Cs2MnF5 (P4/mmm), +0.5% biaxial strain in the (001) plane | HSE06 (remark: not the ground state) | largest local spin magnetic moment μ_spin 3.769 Bohr magnetons
BaAl2V2O8 (P-3) | HSE06 | largest local spin magnetic moment μ_spin 0.937 Bohr magnetons
Mn3HgS4 (Pmm2) | r2SCAN (remark: not the ground state) | largest local spin magnetic moment μ_spin 4.458 Bohr magnetons
rambergite (manganese monosulfide) | r2SCAN (remark: not the ground state) | largest local spin magnetic moment μ_spin 4.309 Bohr magnetons [experiment: ordered moment = 5 μB (wurtzite, for Mn)]
Fe6Al5Ga3 (Pm) | HSE06 | largest local spin magnetic moment μ_spin 3.013 Bohr magnetons
Mg3VO4 (Cmmm) | HSE06 | largest local spin magnetic moment μ_spin 2.587 Bohr magnetons
FePt2 (I41/amd), spins ferromagnetic | HSE12s | largest local spin magnetic moment μ_spin 3.643 Bohr magnetons
CrGaB2O6 (R-3), spins up-up-down | PBEsol+SOC | largest local spin magnetic moment μ_spin 2.800 Bohr magnetons | largest single-atom μ_orb (magnitude) 0.031 Bohr magnetons | E − E(FM start) 0.498 meV per Cr atom
UAsTe (I4/mmm) | HSE03 | largest local spin magnetic moment μ_spin 2.107 Bohr magnetons [experiment: ordered moment = 1.59 μB (for U, 4.2 K, neutron powder diffraction)]
TiMoTaO6 (P-31c), -1.5% uniaxial strain along [11-20] | PBEsol | largest local spin magnetic moment μ_spin 2.066 Bohr magnetons | energy relative to the unstrained structure 2.135 meV/atom | uniaxial stress (tension positive) -3.891 GPa
TlFeF6 (R-3) | LDA | largest local spin magnetic moment μ_spin 4.055 Bohr magnetons
BaPrAlO4 (I4mm) | LDA | largest local spin magnetic moment μ_spin 1.965 Bohr magnetons
MgMoF6 (R-3) | HSE06 | largest local spin magnetic moment μ_spin 1.289 Bohr magnetons
Sn2VS3Te3 (P3m1) | HSE12 | largest local spin magnetic moment μ_spin 1.948 Bohr magnetons
USiS (P4/nmm), +1.6% biaxial strain in the (001) plane | HISS | largest local spin magnetic moment μ_spin 1.855 Bohr magnetons
C32H22CuN8O4S4 (P1), at 2 GPa | r2SCAN+D3(BJ) | largest local spin magnetic moment μ_spin 0.364 Bohr magnetons